PBEsol predicts that SrSnZr2O6 (R3) (at 4 GPa) has a volume per atom of 14 A^3/atom.

PET-MAD-S 1.6 (machine-learned potential) gives Be₂Zn₅S₇ (#160) (+3% (0001) biaxial strain) a volume per atom of 19 A^3/atom.

SOGGA gives Cd₆Ag₂Ga (#164) a volume per atom of 19 A^3/atom.

PBEsol gives CaMgCu₂As₂ (#164) a volume per atom of 18 A^3/atom.

vdW-DF-C09 predicts that HP1-SiS₂ (uniaxial strain ε = -1.2% along [001]) has a volume per atom of 22 A^3/atom. Measurements on unstrained SiS2 (I-42d) find a volume of 21.34 Å³/atom (diffraction).

HSE06 predicts that Ti₇Mo (#123) has a volume per atom of 17 A^3/atom.

SevenNet-0+D3(BJ) (machine-learned potential) gives weberite-type Gd₃NbO₇ (#20) a volume per atom of 14 A^3/atom.

PET-OMat-S (machine-learned potential) gives CaLa₂RhO₆ (#148) (-0.75% (0001) biaxial strain) a volume per atom of 14 A^3/atom.

rVV10 gives MnNb₂S₄Se₂ (#156) (ferromagnetic) a volume per atom of 21 A^3/atom.

SevenNet-0 (machine-learned potential) predicts that Zr2VN3 (Immm) (+0.5% uniaxial strain along [100]) has a volume per atom of 11 A^3/atom.

PET-OMat-S+D3(BJ) (machine-learned potential) gives C₂H₅N₁₁O₂ (#2) (P = 1.5 GPa) (remark: doubtful: it relaxed to a cell whose proportions differ from the given one's by over 8%) a volume per atom of 10 A^3/atom. In the lab, C2H5N11O2 (P-1) at ambient pressure shows a volume of 10.44 Å³/atom (153 K, diffraction).

rVV10 predicts that TaHf₂Se₆ (#12) has a volume per atom of 25 A^3/atom.